DFT results

* orthorhombic InS (Pnnm, orthorhombic): r2SCAN meta-GGA shear modulus 19.5 GPa, Young's modulus 47.3 GPa, Poisson ratio 0.21, density 4.91 g/cm³, hydrostatic bulk modulus 19.8 GPa, universal anisotropy index 3.7; vs expt.: density 5.18 g/cm³
* tetragonal Sr2Cu3O4Cl2 (I4/mmm, tetragonal): r2SCAN+U volume 17 Å³ per atom; vs expt.: volume 17.07 Å³/atom (diffraction)
* hexagonal Sc2VB6 (P6/mmm, hexagonal): r2SCAN meta-GGA elastic constant (C11) 579 GPa, elastic constant (C12) 37.7 GPa, elastic constant (C13) 74.0 GPa, elastic constant (C33) 389 GPa, elastic constant (C44) 216 GPa
* tetragonal SrPd2SnSb (P4/nmm, tetragonal): r2SCAN meta-GGA reflectance (450 nm) 23 %, reflectance (550 nm) 63 %, reflectance (633 nm) 67 %, reflectance (650 nm) 67 %
* cubic CsNa3Pa4O12 (Im-3, cubic): HSE06 hybrid DFT calculated band gap 5.0 eV
* monoclinic Mg2Pd3O8 (C2/m, monoclinic): r2SCAN meta-GGA hole mass (at 5° from c) 1.9 m_e, hole mass (at 5° from the normal to the bc plane) 3.9 m_e, hole mass (along b) 4.3 m_e
* cubic ScCu4Zn (F-43m, cubic): r2SCAN meta-GGA field gradient Vzz (Sc) 0.00 ×10²¹ V/m², field gradient Vzz (Cu) -5.94 ×10²¹ V/m², field gradient's asymmetry (Cu) 0.00, quadrupole coupling size (Cu) 31.6 MHz, highest NQR line (Cu) 15.8 MHz, field gradient Vzz (Zn) 0.00 ×10²¹ V/m²
* triclinic Li2MnV(PO4)2(OH)2 (P-1, triclinic): r2SCAN+U field gradient Vzz (H) 3.47 ×10²¹ V/m², field gradient's asymmetry (H) 0.08, quadrupole coupling size (H) 0.240 MHz, highest NQR line (H) 0.185 MHz, field gradient Vzz (P) 1.20 ×10²¹ V/m², field gradient's asymmetry (P) 0.76
* tetragonal Ag4Au4Sb (I4/mmm, tetragonal): r2SCAN meta-GGA calculated band gap with spin-orbit coupling 0.00 eV
* Ruddlesden-Popper Sr2ZrO4 (I4/mmm, tetragonal): r2SCAN meta-GGA electrons per atom (filled shells, Zr 4d) 1.8, band centre from the valence band top (filled shells, Zr 4d) -2.87 eV, electrons per atom (filled shells, O 2p) 5.2, band centre from the valence band top (filled shells, O 2p) -1.55 eV
* tetragonal Sr2La4Bi3N2 (I4/mmm, tetragonal): r2SCAN+rVV10 plasma frequency 1.77 eV, rms Fermi velocity 3.55 ×10⁵ m/s, resistivity times mean free path 59.8 ×10⁻¹⁶ Ω m², lowest plasma frequency 0.47 eV, highest plasma frequency 2.14 eV, resistivity times mean free path along best axis 40.8 ×10⁻¹⁶ Ω m²
* rhombohedral BaAgAuIn (R3m, rhombohedral): r2SCAN meta-GGA absorption of a small sphere in water (400 to 700 nm) 33 μm²/μm³, absorption of a small sphere in water (700 to 1350 nm) 5.3 μm²/μm³
* SrRuZn3 (Pm-3m): r2SCAN meta-GGA colour CIELAB (L*) 61, colour CIELAB (a*) -8, colour CIELAB (b*) -17, colour CIELAB (C*) 19
* β-MgAgSb: r2SCAN meta-GGA colour CIELAB (L*) 75, colour CIELAB (a*) 3, colour CIELAB (b*) -6, colour CIELAB (C*) 7
* benitoite-type KCdP3O9: r2SCAN meta-GGA electron effective mass 0.54 electron masses
* orthorhombic Cs2Pa2Se5 (Cmce, orthorhombic): r2SCAN+rVV10 formation energy -1.7 eV per atom